First-principles data

r2SCAN+D3(BJ) predicts that ordered GaTe0.5Se0.5 [P3m1, #156] has a unit cell dimension a of 3.920 Å, a c-axis length of 16.45 Å, a density of 5.249 g/cm3, a mean NN distance of 2.495 Å and an average layer-to-layer distance of 8.225 Å. rev-vdW-DF2 predicts that O2 Pb1 S2 Sr1 Zn2 [P3m1, #156] has a unit cell dimension a of 3.873 Å, a c-axis length of 11.93 Å, a density of 5.588 g/cm3, a mean NN distance of 2.163 Å and an average layer-to-layer distance of 11.93 Å. In experiments on Ca1 Cu1 In2 (Cmcm), a = 4.442, b = 10.68, c = 7.449 Å (diffraction, on the paper's own axes). DFT-r2SCAN predicts that Ca1 Cu1 In2 [Cmcm, #63] has a unit cell dimension a of 4.431 Å, a b lattice parameter of 10.76 Å and a c-axis length of 7.417 Å. DFT-r2SCAN predicts that a P_C center (next to 6 Zr) in ordered Hf1.5Zr1.5CN2 [P3m1, #156] (substituted fraction x = 1/6) has a unit cell dimension a of 3.278 Å, a c-axis length of 16.05 Å, a doped-site bond distance d_avg, averaged over the 6 nearest neighbours of 2.479 Å and a per-atom volume change ΔV/V0 of 2.314 %. DFT-r2SCAN predicts that La2RuPt3As4 [P-4m2] has a unit cell dimension a of 4.360 Å and a c-axis length of 10.19 Å. DFT-r2SCAN gives Co1 Ir1 W2 [P4/mmm, #123] a unit cell dimension a of 3.811 Å and a c-axis length of 3.839 Å. DFT-PBEsol gives Fe3Ir [P4/mmm] a unit cell dimension a of 4.123 Å and a c-axis length of 2.884 Å. In experiments on Zr0.5Ti0.5Te2 (P2/m), c = 6.55 Å (X-ray diffraction, on the paper's own axes). r2SCAN+D3(BJ) gives ordered Zr0.5Ti0.5Te2 [P2/m, #10] a unit cell dimension a of 6.613 Å, a b lattice parameter of 3.886 Å and a c-axis length of 6.736 Å. DFT-HSE06 gives a S_O center (site 2 of 3) in La2 O6 W1 [P2_1/c, #14] (substituted fraction x = 1/24) a unit cell dimension a of 5.676 Å, a b lattice parameter of 6.152 Å, a c-axis length of 9.617 Å, a ⟨dNN⟩ at the dopant site of 2.572 Å and a per-atom volume change ΔV/V0 of 3.072 %. DFT-r2SCAN predicts that As4 Ga7 N1 P2 [P1, #1] has a unit cell dimension a of 3.857 Å, a b lattice parameter of 6.660 Å and a c-axis length of 11.48 Å. DFT-HSE06 gives a Sn_Zn center (site 1 of 2) in 4H-ZnS (25% Sn substitution) a unit cell dimension a of 3.863 Å, a c-axis length of 14.04 Å, a doped-site bond distance d_avg, averaged over the 4 nearest neighbours of 2.804 Å and a per-atom volume change ΔV/V0 of 13.58 %. DFT-r2SCAN gives As4 S3 Sc8 [C2/m, #12] a unit cell dimension a of 10.64 Å, a b lattice parameter of 10.65 Å and a c-axis length of 7.509 Å. DFT-r2SCAN predicts that As substituting for S in AuCu2GaS4 [I-42m] (1 in 16) has a unit cell dimension a of 5.417 Å, a c-axis length of 10.50 Å, a doped-site bond distance d_avg, averaged over the 4 nearest neighbours of 2.416 Å and a per-atom volume change ΔV/V0 of 0.734 %. DFT-r2SCAN predicts that an Ag_Pd center (site 2 of 3) in Cu1 Ga3 Pd4 Y2 [C222, #21] (substituted fraction x = 1/12) has a unit cell dimension a of 5.712 Å, a b lattice parameter of 5.699 Å, a c-axis length of 11.09 Å, a doped-site bond distance d_avg, averaged over the 8 nearest neighbours of 2.710 Å and a per-atom volume change ΔV/V0 of 0.721 %. DFT-HSE06 predicts that a Lu_La center in perovskite LaYO3 (12.5% Lu substitution) has a unit cell dimension a of 6.044 Å, a b lattice parameter of 8.512 Å, a c-axis length of 5.833 Å, a doped-site bond distance d_avg, averaged over the 6 nearest neighbours of 2.385 Å and a per-atom volume change ΔV/V0 of -1.147 %. DFT-r2SCAN gives a Ti_Ca center (next to 6 As and 6 Cu) in As4 Ca3 Cu2 Ni2 [P-3m1, #164] (substituted fraction x = 1/9) a unit cell dimension a of 4.024 Å, a c-axis length of 14.56 Å, a doped-site bond distance d_avg, averaged over the 12 nearest neighbours of 3.005 Å and a per-atom volume change ΔV/V0 of -2.263 %. Measurements on Ca2 Co1 O6 Te1 (P21/c) find a = 5.457 Å (295 K, X-ray and neutron powder diffraction, on the paper's own axes). DFT-HSE06 predicts that Ca2 Co1 O6 Te1 [P2_1/c, #14] has a unit cell dimension a of 5.448 Å, a b lattice parameter of 5.607 Å, a c-axis length of 9.417 Å, a density of 5.117 g/cm3, a mean NN distance of 2.019 Å and a conventional unit-cell parameter β of 125.1 deg. DFT-r2SCAN gives a Zn_Cu center in ordered Rb0.5K1.5CuAs [Pm, #6] (substituted fraction x = 1/8) a unit cell dimension a of 6.114 Å, a b lattice parameter of 5.864 Å, a c-axis length of 6.678 Å, a doped-site bond distance d_avg, averaged over the 2 nearest neighbours of 2.393 Å and a per-atom volume change ΔV/V0 of 0.579 %. DFT-r2SCAN gives a Cd_Mg center in Cu1 Ga2 La1 Mg1 [I-4m2, #119] (substituted fraction x = 1/5) a unit cell dimension a of 4.323 Å, a c-axis length of 10.94 Å, a doped-site bond distance d_avg, averaged over the 4 nearest neighbours of 2.623 Å and a per-atom volume change ΔV/V0 of -0.015 %. DFT-r2SCAN predicts that Co4Ga3Sn [R-3m] has a unit cell dimension a of 4.119 Å and a c-axis length of 20.46 Å. DFT-r2SCAN gives Se substituting for Zn in chalcopyrite ZnGeAs2 [I-42d] (1 in 16) a unit cell dimension a of 5.704 Å, a c-axis length of 11.19 Å, a doped-site bond distance d_avg, averaged over the 4 nearest neighbours of 2.731 Å and a per-atom volume change ΔV/V0 of 1.044 %. DFT-r2SCAN gives an Ag_Ti center in Pd3 Ti2 [C2/m, #12] (substituted fraction x = 1/12) a unit cell dimension a of 4.627 Å, a b lattice parameter of 14.44 Å, a c-axis length of 4.628 Å, a doped-site bond distance d_avg, averaged over the 12 nearest neighbours of 2.915 Å and a per-atom volume change ΔV/V0 of 0.287 %. DFT-r2SCAN predicts that Ca1 Ni3 Sr1 [P3m1, #156] has a unit cell dimension a of 4.032 Å, a c-axis length of 8.369 Å, a density of 4.280 g/cm3, a mean NN distance of 2.495 Å and a shortest nearest-neighbor distance of 2.353 Å. DFT-r2SCAN predicts that As2 Ga1 In2 Sb1 [Pmm2, #25] has a unit cell dimension a of 4.311 Å, a b lattice parameter of 4.329 Å and a c-axis length of 18.40 Å.